Simulation summary

formula & symmetry & case & method & remark & result & experiment \\
\hline
AlAgGd & P2$_{1}$/m & - & PBE+U & - & ΔE$_{f}$ -0.39 eV atom⁻¹ & - \\
PbBaO$_{2}$ & Pma2 & - & HSE06@PBE & - & theoretical minimum direct energy gap 2.552 eV & - \\
lead(II) zirconate & P4mm & - & MACE-MPA-0 (machine-learned potential) & - & average volume per atom 15.2 Å3/atom & PbZrO3 (Pbam): volume 14.27 Å³/atom (100 K, diffraction) \\
CSi$_{7}$ & Pmm2 & - & HSE06 & - & theoretical E$_{g}$ 0.00 eV & - \\
AlLaCaO$_{4}$ & I4mm & - & SevenNet-0 (machine-learned potential) & - & bulk modulus B$_{0}$ 146 GPa & - \\
Al$_{2}$YN$_{3}$ & Immm & - & PET-OMAD-S (machine-learned potential) & without LO-TO splitting & ω$_{max}$(Γ) 653 cm-1 & - \\
MoWN & Imma & +1.5% [100]/[001] shear strain & PET-OMat-S (machine-learned potential) & - & E$_{strain}$ 1.156 meV atom⁻¹; shear stress σ$_{s}$ 1.906 GPa & - \\
Pb2HfTiO6 & P4mm & -0.75% biaxial strain in the (100) plane & PBE & - & hole effective mass (harmonic mean over directions) 0.552 m₀; E$_{strain}$ 1.162 meV atom⁻¹; mean in-plane stress (negative in compression) -1.512 GPa & - \\
ordered Au$_{2}$Sb$_{0.25}$As$_{0.75}$ & Amm2 & - & PBE+D3 & doubtful: it includes the strain energy of another functional's geometry & ΔE$_{f}$ 0.20 eV atom⁻¹ & - \\
Zn$_{2}$CaO$_{3}$ & C2 & - & SevenNet-l3i5 (machine-learned potential) & without LO-TO splitting & ω$_{max}$(Γ) 494 cm-1 & - \\
zincblende nickelous oxide & - & - & PBEsol & - & C$_{12}$ 154.9 GPa; C$_{44}$ 36.47 GPa; largest single-site spin moment (m$_{max}$) 1.346 μ_B & NiO (rocksalt (cubic), antiferromagnetic, Fm-3m): ordered moment 1.77 μB (for Ni) \\
tetragonal PbTiO3 & P4mm & - & GW (G₀W₀@PBEsol) & - & theoretical E$_{g}$ 3.50 eV & - \\
TaMoS4 & - & sheet, -0.8% biaxial strain in its plane & PBEsol & - & average distance from each atom to its closest neighbor 2.410 angstrom; height difference Δz between the highest and lowest atoms 3.131 angstrom; minimum distance from S to its nearest neighbors 2.406 angstrom; distance from S to its farthest first-shell neighbor 2.444 angstrom & - \\
Se$_{3}$MoO$_{12}$ & P4 & - & HSE06 & - & theoretical minimum direct energy gap 1.153 eV & - \\
ZrPt2SeTe5 & P3m1 & - & LDA & - & theoretical E$_{g}$ 0.00 eV & - \\
CdFe2Al2O7 & C2/c & - & PBE+U & - & net spin moment 0.00 μ_B/atom & - \\